DFT results

- Ge3Si3N8 (R3), -3.6% biaxial strain in the (0001) plane, other dimensions held: HSE06@PBE calculated band gap 5.03 eV
- Hf3Zr2S3Se7 (P3m1), +1.5% biaxial strain in the (0001) plane: rVV10 calculated band gap 0.44 eV
- orthorhombic Ti2CuAl (#65), +1.2% uniaxial strain parallel to [100]: PBE calculated band gap 0.00 eV
- hexagonal ordered Sr0.5Ca0.5O (#187), uniaxial ε_[1-100] = +2%, ε_⊥ = 0: PBE0@PBE calculated band gap 5.54 eV
- β-HGaO2: HSE06@PBE calculated band gap 5.03 eV; vs expt.: HGaO2 (Pnma): band gap = 4.9 eV (nanostructure, UV-vis absorption)
- CsLiNiF6 (F-43m): HSE06 calculated band gap 4.01 eV
- Li2Sn (Fm-3m), on the lattice of Mg2Sn: r²SCAN calculated band gap 0.00 eV
- monoclinic ordered Si2.5Ge0.5C2 (#8), +2.25% [100]/[010] shear strain: LDA calculated band gap 0.00 eV
- chalcopyrite cadmium germanium arsenide, -0.75% (001) biaxial strain: HSE06 calculated band gap 0.33 eV; vs expt.: unstrained CdGeAs2 (I-42d): band gap = 0.53 eV
- tetragonal WRe2O9 (#123): PBEsol calculated band gap 0.00 eV
- rhombohedral ordered ZnGa1.5Al0.5O4 (#166), +0.75% (0001) biaxial strain: PBE0@PBE calculated band gap 5.33 eV
- cubic MgAg2 (#227): PBE calculated band gap 0.00 eV
- TaW2Mo (P2/m): r²SCAN calculated band gap 0.00 eV
- trigonal InGa4AlN6 (#156), -1% uniaxial strain parallel to [0001]: revPBE calculated band gap 1.20 eV
- tetragonal Cu2FeGeS4 (#121): PBEsol calculated band gap 0.00 eV
- rhombohedral ordered GeZr0.5Ti0.5O3 (#160), uniaxial ε_[0001] = +2.4%, ε_⊥ = 0: HSE06 calculated band gap 3.49 eV
- ZrTa2TiSi4 (Pmm2): PBE+SOC calculated band gap 0.00 eV
- Ga3Al3Bi2N4 (Cm): PBEsol calculated band gap 0.00 eV
- chalcopyrite lithium indium telluride (#122): LDA calculated band gap 1.47 eV; vs expt.: band gap = 1.5 eV (tetragonal, direct)
- BiSb3Zr4O14 (R-3m): PBE calculated band gap 2.12 eV
- tetragonal dihafnium nitride (#136), +2.4% biaxial strain parallel to (110), zero out-of-plane strain: PBEsol calculated band gap 0.00 eV
- tin diselenide, atomically thin sheet, -1.2% in-plane uniaxial strain perpendicular to the shortest lattice vector: HSE06@PBE calculated band gap 1.29 eV
- monoclinic Fe3NiAs4 (#6), using the Fe3NiP4 cell parameters: rSCAN calculated band gap 0.00 eV
- orthorhombic cadmium titanate (#74): PBE+U calculated band gap 2.29 eV; vs expt.: CdTiO3 (Pnma): band gap = 2.8 eV (powder, diffuse reflectance)
- orthorhombic CdTiH3F3 (#47), -2.4% uniaxial strain parallel to [010]: PBEsol calculated band gap 0.00 eV
- hexagonal MgIn2TiN4 (#187): r²SCAN calculated band gap 0.66 eV
- tetragonal SrSnO2 (#99): rev-vdW-DF2 calculated band gap 1.09 eV
- tetragonal AlBN2 (#115), -1.2% (001) biaxial strain: LDA calculated band gap 3.08 eV
- Co (Fm-3m), spins ferromagnetic: TPSS calculated band gap 0.00 eV; vs expt.: Co (A1, Fm-3m): band gap = 0 eV (metallic, no gap)
- monoclinic K2SbNbO6 (#6): vdW-DF2 calculated band gap 0.51 eV
- γ-LiV2O5: HSEsol calculated band gap 2.51 eV
- TiPdPt2Si3Ge (Pm), -2.25% uniaxial strain along [001]: BLYP calculated band gap 0.00 eV